DFT results

Calculations on MnMoVW [No. 131] with r2SCAN meta-GGA yield a calculated density of 11.55 g cm⁻³ and an avg. NN distance r$_{NN}$ of 2.621 Å.
With DFT (PBEsol), we obtain for Br$_{2}$ClHNa$_{4}$ [No. 10] a calculated density of 2.657 g cm⁻³, an avg. NN distance r$_{NN}$ of 2.750 Å, a cell parameter a of 6.904 Å, a unit-cell edge length b of 3.997 Å, a unit-cell edge length c of 6.916 Å and an interaxial angle β in the conventional cell of 109.3 degrees.
Calculations on S$_{4}$Se$_{2}$TaW$_{2}$ [No. 156] with rev-vdW-DF2 yield a calculated density of 7.777 g cm⁻³, an avg. NN distance r$_{NN}$ of 2.480 Å, a cell parameter a of 3.257 Å and an average distance from the W site to its 6 nearest neighbors of 2.435 Å.
With r2SCAN meta-GGA, we obtain for Ruddlesden-Popper Ba$_{2}$O$_{4}$Sn a calculated density of 6.597 g cm⁻³, an avg. NN distance r$_{NN}$ of 2.235 Å, a cell parameter a of 4.159 Å, a unit-cell edge length c of 13.31 Å and an average distance from the Sn site to its 6 nearest neighbors of 2.075 Å. Measurements on it find a = 4.146, c = 13.29 Å (powder X-ray diffraction). Measurements on Ba2O4Sn (I4/mmm) find a density of 6.4 g/cm³ (nanostructure, experimental, nanocrystalline powder, hydrostatic in toluene).
Calculations on AlMn$_{2}$Pb [No. 123] with DFT (PBEsol) yield a calculated density of 8.723 g cm⁻³, an avg. NN distance r$_{NN}$ of 2.689 Å, a cell parameter a of 2.955 Å, a unit-cell edge length c of 7.501 Å and an average distance from the Pb site to its 14 nearest neighbors of 3.114 Å.
Calculations on Ba$_{3}$GeO [No. 221] with r2SCAN meta-GGA yield a calculated density of 5.373 g cm⁻³, an avg. NN distance r$_{NN}$ of 2.907 Å, a cell parameter a of 5.368 Å and an average distance from the Ge site to its 12 nearest neighbors of 3.796 Å.
Calculations on GaAl2BAs4 [Imm2] with r2SCAN meta-GGA yield a calculated density of 4.337 g cm⁻³, an avg. NN distance r$_{NN}$ of 2.252 Å, a cell parameter a of 4.008 Å, a unit-cell edge length b of 12.83 Å, a unit-cell edge length c of 6.467 Å and a first-shell ⟨d⟩ at the As site of 2.316 Å.
With DFT (PBEsol), we obtain for TiCrB4 [P6/mmm] a calculated density of 5.054 g cm⁻³, an avg. NN distance r$_{NN}$ of 1.909 Å, a cell parameter a of 2.999 Å, a unit-cell edge length c of 12.07 Å and an average distance from the Ti site to its 12 nearest neighbors of 2.341 Å.
With DFT (PBEsol), we obtain for Mn$_{3}$P$_{4}$ [No. 71] a calculated density of 5.530 g cm⁻³, an avg. NN distance r$_{NN}$ of 2.362 Å, a cell parameter a of 2.729 Å, a unit-cell edge length b of 3.623 Å, a unit-cell edge length c of 17.54 Å and a first-shell ⟨d⟩ at the P site of 2.371 Å.
With r2SCAN meta-GGA, we obtain for AsCa$_{2}$O$_{6}$Ru [No. 12] a calculated density of 5.294 g cm⁻³, an avg. NN distance r$_{NN}$ of 1.953 Å, a cell parameter a of 9.316 Å, a unit-cell edge length b of 5.318 Å, a unit-cell edge length c of 5.407 Å and an interaxial angle β in the conventional cell of 124.4 degrees.
With r2SCAN+D3(BJ), we obtain for NbPt$_{3}$Se$_{6}$Te$_{2}$ [No. 156] a calculated density of 8.603 g cm⁻³, an avg. NN distance r$_{NN}$ of 2.578 Å, a cell parameter a of 3.758 Å and an average distance from the Nb site to its 6 nearest neighbors of 2.654 Å.
With r2SCAN meta-GGA, we obtain for Mo$_{15}$Ta [No. 221] a calculated density of 10.68 g cm⁻³, an avg. NN distance r$_{NN}$ of 2.727 Å, a cell parameter a of 6.317 Å and an average distance from the Ta site to its 8 nearest neighbors of 2.751 Å.
Calculations on CoNi$_{2}$Pt$_{3}$Ta$_{3}$ [No. 44] with r2SCAN meta-GGA yield a calculated density of 15.73 g cm⁻³, an avg. NN distance r$_{NN}$ of 2.623 Å, a cell parameter a of 2.758 Å, a unit-cell edge length b of 4.526 Å, a unit-cell edge length c of 22.07 Å and an average distance from the Ta site to its 11 nearest neighbors of 2.764 Å.
With r2SCAN meta-GGA, we obtain for AlCdS$_{2}$ScTe$_{2}$ [No. 5] a calculated density of 3.975 g cm⁻³, an avg. NN distance r$_{NN}$ of 2.436 Å, a cell parameter a of 8.625 Å, a unit-cell edge length b of 10.95 Å, a unit-cell edge length c of 6.119 Å and an interaxial angle β in the conventional cell of 133.3 degrees.
With r2SCAN meta-GGA, we obtain for AsCaO$_{3}$ [No. 148] a calculated density of 4.697 g cm⁻³, an avg. NN distance r$_{NN}$ of 1.976 Å, a cell parameter a of 5.519 Å, a unit-cell edge length c of 13.11 Å and an average distance from the As site to its 6 nearest neighbors of 1.979 Å.
Calculations on LaAlTiO5 [C2/c] with r2SCAN meta-GGA yield a calculated density of 4.876 g cm⁻³, an avg. NN distance r$_{NN}$ of 1.883 Å, a cell parameter a of 6.817 Å, a unit-cell edge length b of 8.977 Å, a unit-cell edge length c of 7.088 Å and an interaxial angle β in the conventional cell of 112.7 degrees.
With r2SCAN meta-GGA, we obtain for BaCu$_{2}$O$_{2}$ [No. 141] (+2% [100] uniaxial strain) a calculated density of 5.911 g cm⁻³, an avg. NN distance r$_{NN}$ of 1.986 Å, a first-shell Ba bond distance (max.) of 2.922 Å and a mean lateral strain ε$_{lat}$ of -0.486 %.
With r2SCAN+D3(BJ), we obtain for Al2TeS4 [C2/m] a calculated density of 3.167 g cm⁻³, an avg. NN distance r$_{NN}$ of 2.298 Å, a cell parameter a of 12.09 Å, a unit-cell edge length b of 3.721 Å, a unit-cell edge length c of 8.920 Å and an interaxial angle β in the conventional cell of 126.0 degrees.
With r2SCAN meta-GGA, we obtain for In$_{5}$N$_{2}$P$_{2}$Sb [No. 5] a calculated density of 5.810 g cm⁻³, an avg. NN distance r$_{NN}$ of 2.328 Å, a cell parameter a of 12.39 Å, a unit-cell edge length b of 5.677 Å, a unit-cell edge length c of 8.826 Å and an interaxial angle β in the conventional cell of 133.7 degrees.
Calculations on NiPdS$_{6}$Sn$_{2}$ [No. 8] with r2SCAN+rVV10 yield a calculated density of 4.350 g cm⁻³, an avg. NN distance r$_{NN}$ of 2.328 Å, a cell parameter a of 14.73 Å, a unit-cell edge length b of 3.517 Å, a unit-cell edge length c of 9.177 Å and an interaxial angle β in the conventional cell of 107.2 degrees.
Calculations on RbSe$_{2}$Yb [No. 194] with DFT (PBEsol) yield a calculated density of 6.045 g cm⁻³, an avg. NN distance r$_{NN}$ of 2.956 Å, a cell parameter a of 4.101 Å, a unit-cell edge length c of 15.71 Å and an average distance from the Rb site to its 6 nearest neighbors of 3.371 Å.
With DFT (PBEsol), we obtain for CeOPPt [No. 129] a calculated density of 10.10 g cm⁻³, an avg. NN distance r$_{NN}$ of 2.379 Å, a cell parameter a of 3.939 Å, a unit-cell edge length c of 8.100 Å and an average distance from the Ce site to its 4 nearest neighbors of 2.323 Å.
Calculations on LaAg2AlPb [I4mm] (I4mm order with 100% unlike pairs) with r2SCAN meta-GGA yield a calculated density of 8.255 g cm⁻³, an avg. NN distance r$_{NN}$ of 2.782 Å, a cell parameter a of 6.504 Å and a unit-cell edge length c of 22.40 Å.
Calculations on Br$_{6}$CuLi$_{3}$ [No. 146] with HSE06 hybrid DFT yield a calculated density of 4.014 g cm⁻³, an avg. NN distance r$_{NN}$ of 2.567 Å, a cell parameter a of 6.664 Å, a unit-cell edge length c of 18.19 Å and an average distance from the Br site to its 4 nearest neighbors of 2.680 Å.